Calculated properties

We ran SCC-DFTB (tight binding) on 2H-elemental silver (under +6.75% shear between [0001] and [11-20]) (remark: without LO-TO splitting) and found that its highest Γ-point phonon frequency is 107 cm-1.

We ran r2SCAN meta-GGA on La4N2S3 (space group C2/c) and found that its min. N–1NN distance is 2.347 angstrom and its longest N bond length in the first coordination shell is 2.394 angstrom.

We ran HISS on MgO5TiZr (space group Cmc2_1, #36) (under 8 GPa pressure) and found that its calculated band gap is 5.9 eV.

We ran r2SCAN meta-GGA on GeO12Si2SnSr4 (space group P1, #1) and found that its average bond length from Sn to its 4 closest atoms is 1.982 angstrom.

We ran PET-OMat-S (machine-learned potential) on Mo4NbSi (space group Amm2, #38) (uniaxially strained by +1% along [001]) and found that its volume is 16 Å^3/atom.

When KScS2 (space group R-3m) is calculated with SOGGA, the volume is 22 Å^3/atom. As measured, KScS2 (R-3m) has a volume of 22.76 Å³/atom (292 K, diffraction).

When In3O8ScZn2 (space group R-3m, #166) is calculated with HSE06 hybrid DFT (remark: without LO-TO splitting), the highest Γ-point phonon frequency is 615 cm-1.

When InY4Zn (space group P4/mmm, #123) is calculated with HSE06 hybrid DFT (remark: without LO-TO splitting), the highest Γ-point phonon frequency is 144 cm-1.

When Nb2RuAl3 (space group R-3m) is calculated with r2SCAN meta-GGA, the phonon-limited basal-plane resistivity at room temperature is 47.85 μΩ·cm, the c-axis ρe-ph at room temperature is 49.05 μΩ·cm, the electron-phonon coupling constant λ is 0.747 and the electronic mean free path at room temperature is 2.919 nm.

We ran DFT (PBEsol) on O6SbScSr2 (space group I4/m, #87) (under biaxial strain of -0.8% in the (110) plane) and found that its volume is 13 Å^3/atom.

We ran TASK on As2Ga2InP (space group Imm2, #44) and found that its calculated smallest direct gap is 1.360 eV.

We ran DFT-LDA on 1T-silicon ditelluride (space group P-3m1, #164) (under biaxial strain of +1.2% in the (0001) plane) (remark: without LO-TO splitting) and found that its highest Γ-point phonon frequency is 310 cm-1.

We ran DFT (PBEsol) on Mg3S3SeZn (space group R3m, #160) (+1.5% biaxial strain in (11-20), no Poisson relaxation) and found that its energy relative to the unstrained structure is 4.153 meV atom⁻¹ and its direction-averaged in-plane stress σip (positive for tension) is 1.915 GPa.

We ran SCAN on Ga2Al (space group P4/mmm) and found that its average Fermi velocity is 11.12 10⁵ m/s.

We ran HISS on ZnSiN2 (space group I-42d) and found that its effective mass of electrons is 0.36 m₀.

We ran DFT (PBEsol) on AgGaSrZn (space group Cm, #8) (remark: doubtful: it relaxed to a cell whose proportions differ from the given one's by over 8%) and found that its calculated band gap is 0.0 eV.

When RbAg2CuS2 (space group I4/mmm) is calculated with v2-sregTM, the calculated band gap is 0.5 eV.

We ran HISS on PPd5Ti (space group P4/mmm, #123) and found that its volume is 15 Å^3/atom.

We ran r2SCAN meta-GGA on In2GaBBi2Sb2 (space group Pmm2) and found that its volume is 30 Å^3/atom.

We ran optB88-vdW on Al2Bi3Ga (space group Imm2, #44) and found that its ΔEf is 0.0 eV atom⁻¹.

We ran DFT (PBEsol) on wolframite-type gallium tantalate (space group P2/c, #13) and found that its arithmetic mean of the Voigt and Reuss shear moduli is 89.14 GPa, its VRH Young's modulus is 234.6 GPa, its polycrystalline Poisson's ratio ν (Hill average) is 0.316, its longitudinal wave speed cL in a polycrystal is 6.350 km/s and its shear sound speed (polycrystalline) is 3.295 km/s.

When ordered Mg0.2Cd0.8Se (space group I-4, #82) is calculated with r2SCAN meta-GGA (remark: doubtful), the c-axis lattice thermal conductivity at room temperature is 4.678 W m-1 K-1.

We ran HSE06 hybrid DFT on silicon dioxide (SiO2) (space group C2, #5) (uniaxially strained by +0.75% along [100]) and found that its calculated band gap is 7.5 eV. Experiment gives unstrained SiO2 (phase not stated) a band gap of 9.0 eV (indirect).

We ran PET-MAD-S 1.6 (machine-learned potential) on HfAuAl (space group P-6m2) (remark: without LO-TO splitting) and found that its highest Γ-point phonon frequency is 347 cm-1.

When AlB2-type chromium diboride (space group P6/mmm, #191) is calculated with SCAN, the magnetization M is 0.7 μB/atom.

When vacancy-ordered double perovskite Br6Rb2Se is calculated with r2SCAN meta-GGA, the ΔEf is -1.2 eV atom⁻¹.

We ran BEEF-vdW on AlH6Ni (space group R-3, #148) (remark: doubtful: it relaxed to a cell whose proportions differ from the given one's by over 8%) and found that its volume is 9 Å^3/atom.

We ran r²SCAN+rVV10 on YZrIr2Al (space group I-4m2) and found that its ΔEf is -0.9 eV atom⁻¹.

We ran DFT (PBEsol) on potassium aluminate (KAlO2) (space group C2, #5) and found that its lowest q = 0 optical phonon frequency ν_opt (minus sign if imaginary) is 55.70 cm-1, its average electronic part of the relative permittivity is 2.279 and its mean long-wavelength refractive index is 1.510. Measurements on KAlO2 (cubic, Fd-3m) find a refractive index of 1.603 (single crystal, at 589 nm).

We ran DFT (PBEsol) on AgCsSe2Zn (space group I-4m2, #119) (remark: doubtful: it relaxed to a cell whose proportions differ from the given one's by over 8%) and found that its frequency of the highest optical mode at Γ in the computed cell is 178.8 cm-1.

We ran HSE06 hybrid DFT on CuGeInS4 (space group I-4, #82) (with the lattice vectors of CuInSiS4) and found that its calculated smallest direct gap is 2.569 eV.

We ran DFT (PBEsol) on AsCdGe2MgP3 (space group P1, #1) (uniaxially strained by +3% along [010]) and found that its lowest q = 0 optical phonon frequency ν_opt (minus sign if imaginary) is 66.63 cm-1.